DFT results

| Compound | Symmetry | Case | Functional | Remark | Result | lab value |
|---|---|---|---|---|---|---|
| GaAlPSb | R3m | - | PBEsol | doubtful: the gap is so narrow that the bands may be inverted | electron effective mass 0.13 mₑ | - |
| ordered Sn₀.₅Ge₀.₅Bi₂Te₄ | - | nanosheet, uniaxial ΔL/L_0 = +2% along the in-plane direction orthogonal to a shortest lattice vector | SCAN | doubtful | electron affinity 4.98 eV | - |
| orthorhombic InGaO₃ | Pnma, No. 62 | - | r2SCAN | - | enthalpy of formation -1.94 eV per atom | - |
| trigonal Ge₄SiC₃ | P3m1, No. 156 | - | PBEsol | - | length of lattice vector a 3.448 Å; c-axis length 11.72 Å; crystal density 4.880 g/cm³; ⟨d_NN⟩ 1.994 Å; minimum first-shell distance around Si 2.290 Å; d_max from Si to its first coordination shell 2.346 Å | - |
| high quartz (SiO₂) | - | -1% biaxial strain parallel to (112̄0) | Vashishta (force field) | - | energy relative to the unstrained structure 0.810 meV atom⁻¹; mean in-plane normal stress in the tension-positive convention -0.988 GPa | - |
| rhombohedral In₄GaAl₂P₇ | R3m, No. 160 | -1.5% strain applied along the [112̄0] axis | PBE | - | calculated minimum direct band gap 0.694 eV | - |
| rhombohedral Fe₂PBr | R3m, No. 160 | - | PBE | - | V/N 18.4 A^3/atom | - |
| trigonal Cs₅RbI₆ | P3̄m1, No. 164 | - | PBEsol | - | electron effective mass 0.33 mₑ | - |
| triclinic ordered Mg₀.₂₅Cd₀.₂₅Zn₀.₅O | P1, No. 1 | P1 ordered phase, 73% dissimilar pairs | PBE | - | crystal density 5.141 g/cm³; ⟨d_NN⟩ 2.016 Å; length of lattice vector a 6.416 Å; lattice parameter b 6.746 Å; c-axis length 7.945 Å | - |
| CsCl-type RuSi | Pm-3m | - | revTPSS | - | mean density of states in a window of roughly ±0.2 eV centred on E_F 0.117 states/eV per atom; intraband plasma frequency ω_p (isotropic average) 5.680 eV; ⟨ρλ⟩ (orientational average) 17.49 10⁻¹⁶ Ω m² | - |
| hexagonal LiPd | P6̄m2, No. 187 | - | revTPSS | - | V/N 13.6 A^3/atom | volume = 13.76 Å³/atom (diffraction) |
| orthorhombic Cs₄TlVP₄ | I222, No. 23 | - | LDA | - | enthalpy of formation -0.38 eV per atom | - |
| AlInMnNi | P4/mmm | +3% biaxial strain in the (001) plane | LDA | - | V/N 13.6 A^3/atom | - |
| tetragonal HfTa₂O₆ | I4/mmm, No. 139 | - | r2SCAN | - | mean density of states in a window of roughly ±0.2 eV centred on E_F 0.965 states/eV per atom | - |
| monoclinic ZrSe₃ | P2₁/m, No. 11 | +2% strain applied along the [010] axis | GFN1-xTB (tight binding) | - | energy relative to the unstrained structure 2.443 meV atom⁻¹; uniaxial stress (tension positive) 1.791 GPa | - |
| hexagonal Nb₂VN₃ | P6̄m2, No. 187 | +3.6% biaxial strain parallel to (0001) | r2SCAN | - | V/N 10.8 A^3/atom | - |